Task: estimate the r2SCAN+U result for Li₄Ni₃Ti₃O₇(TeO₆)(TeO₃) in Cm.
Answer: bulk modulus K 114 GPa

Q: What does r²SCAN give for CaSc₂Cu₄Si₄ in Immm?
A: The bulk modulus K is 112 GPa.

Task: estimate the r2SCAN+U result for β-BiFeO₃ in Pnma.
Answer: bulk modulus K 181 GPa
Measurements on BiFeO3 (R3c) find a bulk modulus of 100 GPa (powder, synchrotron XRD in a diamond anvil cell at room temperature).

Q: What does r²SCAN give for Nb2V2C3 in C2/m?
A: The bulk modulus K is 235 GPa.

Task: estimate the r²SCAN result for Sr₈Pd₂₃RuO₃₂ in I-4m2.
Answer: bulk modulus K 167 GPa

Q: What does r²SCAN give for U2Os3Al in R-3m?
A: The bulk modulus K is 197 GPa.

Task: estimate the PBEsol result for Hf₄GaN₂ in Cmcm.
Answer: bulk modulus K 194 GPa

Task: estimate the r²SCAN result for Fe₂WO₆ in P4₂/mnm.
Answer: bulk modulus K 207 GPa